formula & symmetry & case & method & remark & volume [Å³ per atom] & experiment \\
\hline
ScAlN2 & P4/mmm & (001) plane strained biaxially by +2.4% & GGA-PBEsol & - & 10 & - \\
Mg4ZnSe5 & R3m & uniaxial [1-100] strain of +3% & SevenNet-l3i5 (machine-learned potential) & - & 27 & - \\
NbV3Pd8 & C2/m & - & GGA-PBEsol & - & 14 & - \\
Hg4Zn4S7Se & P3m1 & - & PET-OMat-S (machine-learned potential) & - & 24 & - \\
CsRbNa2Se2 & P4mm & - & OFR2 & - & 31 & - \\
ZnB2SiO6 & R-3 & - & optB86b-vdW & - & 8 & - \\
GeSn6C & P3m1 & (0001) plane strained biaxially by +1.2% & HSE03 & - & 29 & - \\
α-cristobalite GeO2 & - & (100) plane strained biaxially by -1.5% & GGA-PBEsol & - & 14 & unstrained GeO2 (P42/mnm): volume = 9.23 Å³/atom (diffraction) \\
KLiMgTe2 & P3m1 & - & vdW-DF3-opt2 & - & 31 & - \\
Hf4PtCu & P4/mmm & - & r2SCAN-L & - & 19 & - \\
KTlS5 & Cm & - & MACE-MPA-0 (machine-learned potential) & - & 31 & - \\
MgAu2Ga & P4/mmm & - & HSE & - & 17 & MgAu2Ga (P63/mmc): volume = 17.91 Å³/atom (297 K, diffraction) \\
TiNbAl2 & P4/mmm & - & PET-OMat-S (machine-learned potential) & - & 16 & - \\
KNaYScTe4 & P2/m & - & DFT-LDA & - & 30 & - \\
Al4AsP3 & Amm2 & - & GFN1-xTB (tight binding) & - & 21 & - \\
TaN & Pm-3m & - & GGA-PBEsol & - & 12 & TaN (P6/mmm): volume = 11.28 Å³/atom (diffraction) \\
Na3As-type Li3P & - & - & GGA-PBEsol & doubtful & 14 & volume = 14.63 Å³/atom (167 K, diffraction) \\
cubic CaSiO3 perovskite & Pm-3m & uniaxial [001] strain of +2% & r²SCAN & - & 9 & unstrained CaSiO3 (P-1): volume = 12.18 Å³/atom (diffraction) \\
Li10N3Br & P-6m2 & (0001) plane strained biaxially by -1% & MACE-MPA-0+D3(BJ) (machine-learned potential) & - & 12 & - \\
HfSnS2Se2 & Cm & uniaxial [001] strain of -4.5% & rVV10 & - & 25 & - \\
Sn4PbGeSi2 & Cm & +3% biaxial strain in the (001) plane & rev-vdW-DF2 & - & 32 & - \\
PtAu3 & C2/m & (001) plane strained biaxially by +2.4% & EAM (force field) & - & 18 & - \\
NiSi2 & Fm-3m & (111) plane strained biaxially by +1.2% & GGA-PBEsol & - & 13 & unstrained NiSi2 (Fm-3m): volume = 13.17 Å³/atom (diffraction) \\
Ag2PbSnS2Se2 & C2 & - & GGA-PBEsol & - & 25 & - \\
GaAlAs2 & P3m1 & - & r²SCAN & - & 23 & - \\
Ca2AuZn2 & Immm & - & HISS & - & 23 & - \\
YScIn2N4 & Pmm2 & uniaxial [001] strain of -1% & PET-OMat-S+D3(BJ) (machine-learned potential) & - & 13 & - \\
In4P3Sb & Pmm2 & - & PET-OMAD-S (machine-learned potential) & - & 27 & - \\
chalcopyrite LiAlTe2 & - & - & r2SCAN0 & - & 30 & - \\
Ta2Li & P21/m & at 15 GPa & HSE & - & 15 & - \\
NaAcPb2Se4 & I4/mmm & - & GGA-PBEsol & - & 29 & - \\
BaSrV2O7 & C2 & - & GGA-PBEsol & - & 17 & - \\